cubic NbO [Pm-3m] was studied in DFT-LDA, where its VRH Poisson's ratio equals 0.258, its polycrystalline longitudinal sound velocity equals 8.216 km s⁻¹, its shear sound speed (polycrystalline) equals 4.693 km s⁻¹ and its elastic-constant Debye temperature TD equals 672.2 K. Measurements on it find a Debye temperature of 657 K (ordered defect NaCl, calorimetric, extrapolated to 0 K).
cubic GeTe was studied in r2SCAN meta-GGA, where its VRH Poisson's ratio equals 0.163, its polycrystalline longitudinal sound velocity equals 4.269 km s⁻¹, its shear sound speed (polycrystalline) equals 2.710 km s⁻¹ and its elastic-constant Debye temperature TD equals 297.1 K. As measured, GeTe (R3m) has a Poisson's ratio of 0.27 (resonant ultrasound spectroscopy at room temperature), a longitudinal speed of sound of 2.98 km/s (polycrystal, 300 K, resonant ultrasound), a transverse speed of sound of 1.8 km/s (polycrystal, resonant ultrasound spectroscopy) and a Debye temperature of 166 K (calorimetric, low-temperature limit).